Task: estimate the DFT-LDA result for MoVN2 [P-3m1].
Answer: heat of formation -1.4 eV per atom

Q: What does WC give for HgPSe2 [R-3m]?
A: The DOS within ~0.2 eV of E_F is 0.448 states/eV per atom and the mean Fermi speed is 7.562 10⁵ m/s.

Q: What does DFT-LDA give for BAl3N2P2 [Pm]?
A: The electron band mass is 0.36 m_0.

Q: What does WC give for Y2InGaO6 [R3] (at 4 GPa)?
A: The electron band mass is 0.34 m_0.

Q: What does PET-OMAD-S (machine-learned potential) give for Nb5TaN6 [Cm] (-1.5% biaxial strain in the (001) plane)?
A: The E(ε) − E(0) is 8.781 meV atom⁻¹ and the mean in-plane stress (negative in compression) is -9.175 GPa.

Q: What does PET-OMat-S (machine-learned potential) give for zinc-blende CdS [F-43m]?
A: The B_0 is 54 GPa.
Measurements on CdS (greenockite, P63mc) find a bulk modulus of 60.7 GPa (single crystal, 298 K, adiabatic, constant electric field).

Task: estimate the PET-MAD-S 1.6 (machine-learned potential) result for SnSiC2 [P-4m2] (-1.6% uniaxial strain along [100]).
Answer: E(ε) − E(0) 3.685 meV atom⁻¹ and uniaxial stress (tension positive) -5.651 GPa

Task: estimate the GLLB-SC result for chalcopyrite magnesium silicon phosphide.
Answer: electron band mass 0.37 m_0

Q: What does SevenNet-l3i5 (machine-learned potential) give for GeSnO3 [Pm-3m] (on the lattice of GeTiO3)?
A: The B_0 is 325 GPa.

Q: What does DFT (PBEsol) give for Zr2LaNaO6 [P4/mmm]?
A: The C33 is 341.6 GPa, the C44 is 55.71 GPa, the ν_VRH is 0.300, the polycrystalline longitudinal sound velocity is 7.144 km s⁻¹, the transverse acoustic velocity v_T in polycrystalline form is 3.820 km s⁻¹ and the Debye temperature from elastic constants is 530.2 K.

Q: What does HSE06@PBE give for Cs2HF [R-3m] (-1.2% uniaxial strain along [0001])?
A: The calculated minimum direct energy gap is 4.487 eV.

Task: estimate the PET-OMat-S (machine-learned potential) result for a two-dimensional (2D) nanosheet of SnVSe4 (-1% uniaxial strain in its plane, at right angles to a shortest lattice vector).
Answer: E(ε) − E(0) 0.611 meV atom⁻¹ and 2D uniaxial stress σ (positive in tension) -0.502 N/m

Task: estimate the DFT (r2SCAN) result for GaB2As3 [P3m1].
Answer: crystallographic density D_x 5.302 g/cm³, mean nearest-neighbor separation 2.154 Å, cell parameter a 3.563 Å and length of lattice vector c 18.01 Å

Task: estimate the DFT (PBEsol) result for titanium orthosilicate [Pmc21] (remark: doubtful).
Answer: hole effective mass (harmonic mean over directions) 1.652 m_0

Task: estimate the PET-MAD-S 1.6 (machine-learned potential) result for SrBaLi2Cl6 [P4/mmm].
Answer: polycrystalline shear modulus in the Voigt-Reuss-Hill approximation 22.35 GPa, E_Hill 57.32 GPa, C11 74.97 GPa, C12 29.45 GPa, C13 27.58 GPa and C33 76.37 GPa

Q: What does MACE-MPA-0 (machine-learned potential) give for titanium monosilicide [Fm-3m]?
A: The energy per atom referenced to the Cmmm structure is 99.95 meV atom⁻¹.

Q: What does DFT-LDA give for Sb2ScAlO6 [Pmm2]?
A: The calculated bandgap energy is 0.8 eV.

Task: estimate the DFT-LDA result for TiSiC2 [P3m1] (+2% biaxial strain in the (0001) plane).
Answer: E(ε) − E(0) 10.90 meV atom⁻¹ and mean in-plane stress (negative in compression) 7.455 GPa

Q: What does DFT (PBEsol) give for FeNiB2 [Pmc21] (+1.5% biaxial strain in the (001) plane)?
A: The V/N is 8 Å^3/atom.

Q: What does revTPSS give for AlIn2Sc3N6 [P3m1]?
A: The electron band mass is 0.39 m_0.

Task: estimate the DFT (r2SCAN) result for NbTi2N3 [Fmmm].
Answer: DOS within ~0.4 eV of E_F 0.407 states/eV per atom

Q: What does PET-OMat-S (machine-learned potential) give for zincblende zinc sulfide (+1.5% biaxial strain in the (001) plane)?
A: The V/N is 20 Å^3/atom.
Measurements on unstrained ZnS (F-43m) find a volume of 19.78 Å³/atom (diffraction).

Q: What does DFT (PBE) give for ScGa5N6 [P3m1]?
A: The B_0 is 163 GPa.

Q: What does DFT-LDA give for antimony [Im-3m]?
A: The DOS within ~0.2 eV of E_F is 0.629 states/eV per atom, the mean Fermi speed is 13.98 10⁵ m/s, the polycrystalline shear modulus in the Voigt-Reuss-Hill approximation is 23.29 GPa, the E_Hill is 62.85 GPa, the ν_VRH is 0.349 and the polycrystalline longitudinal sound velocity is 3.595 km s⁻¹.
Experiment gives Sb (R-3m) a Young's modulus of 78 GPa (293 K), a Poisson's ratio of 0.33 (293 K) and a longitudinal speed of sound of 3.14 km/s (298 K). Experiment gives Sb (trigonal, R-3m) a shear modulus of 20 GPa.